CaNiP2O7 (P-1)
functional: HSE06
high-frequency dielectric constant: 2.86
refractive index: 1.69
optical birefringence: 0.025
normal-incidence reflectivity from ε$_∞$: 0.066
electronic polarizability: 11.4 Å³ per formula unit

Ba1 Cu1 Te3 Y1 (Cmcm)
functional: r2SCAN and r2SCAN+rVV10
high-frequency dielectric constant: 8.12
ionic dielectric constant: 7.37
refractive index: 2.85
optical birefringence: 0.190
normal-incidence reflectivity from ε$_∞$: 0.231
electronic polarizability: 31.1 Å³ per formula unit

Li8 N2 Te1 (I4$_1$md)
functional: r²SCAN
high-frequency dielectric constant: 5.48
ionic dielectric constant: 9.60
refractive index: 2.34
optical birefringence: 0.006
normal-incidence reflectivity from ε$_∞$: 0.161
electronic polarizability: 18.7 Å³ per formula unit

La2 O6 W1 (P2$_1$2$_1$2$_1$)
functional: r²SCAN
high-frequency dielectric constant: 4.41
ionic dielectric constant: 17.4
refractive index: 2.10
optical birefringence: 0.033
normal-incidence reflectivity from ε$_∞$: 0.126
electronic polarizability: 17.0 Å³ per formula unit

monoclinic BaBiO3 (C2/m)
functional: r²SCAN
high-frequency dielectric constant: 8.41
ionic dielectric constant: 26.2
refractive index: 2.90
optical birefringence: 0.123
normal-incidence reflectivity from ε$_∞$: 0.237
electronic polarizability: 14.1 Å³ per formula unit
measured: electronic permittivity 5.7

PN$_2$H (phosphorus nitride imide) (P2/c)
functional: r²SCAN
high-frequency dielectric constant: 3.65
ionic dielectric constant: 5.12
refractive index: 1.91
optical birefringence: 0.061
normal-incidence reflectivity from ε$_∞$: 0.098
electronic polarizability: 4.17 Å³ per formula unit

Cd1 Te5 Zn4 (P3m1)
functional: HSE06
high-frequency dielectric constant: 7.17
refractive index: 2.68
optical birefringence: 0.044
normal-incidence reflectivity from ε$_∞$: 0.208
electronic polarizability: 47.1 Å³ per formula unit

Pb1 Sb2 Te4 (R$\bar{3}$m)
functional: r2SCAN and r2SCAN+rVV10
high-frequency dielectric constant: 31.4
ionic dielectric constant: 125
refractive index: 5.60
optical birefringence: 0.946
normal-incidence reflectivity from ε$_∞$: 0.486
electronic polarizability: 50.5 Å³ per formula unit

scacchite (manganous chloride) (R$\bar{3}$m)
functional: HSE06
high-frequency dielectric constant: 3.15
refractive index: 1.77
optical birefringence: 0.139
normal-incidence reflectivity from ε$_∞$: 0.078
electronic polarizability: 6.83 Å³ per formula unit
measured: refractive index 1.708 (powder, at 589 nm, in the basal plane, grain immersion in white light)

orthorhombic disilver sulfate
functional: r²SCAN
high-frequency dielectric constant: 3.35
ionic dielectric constant: 7.44
refractive index: 1.83
optical birefringence: 0.034
normal-incidence reflectivity from ε$_∞$: 0.086
electronic polarizability: 10.0 Å³ per formula unit
measured: refractive index 1.758

Rb3TlF6 (I4/mmm)
functional: HSE06
high-frequency dielectric constant: 1.98
refractive index: 1.41
optical birefringence: 0.018
normal-incidence reflectivity from ε$_∞$: 0.029
electronic polarizability: 13.3 Å³ per formula unit

As1 In3 Se6 (P$\bar{1}$)
functional: HSE06
high-frequency dielectric constant: 8.21
refractive index: 2.87
optical birefringence: 0.256
normal-incidence reflectivity from ε$_∞$: 0.233
electronic polarizability: 46.0 Å³ per formula unit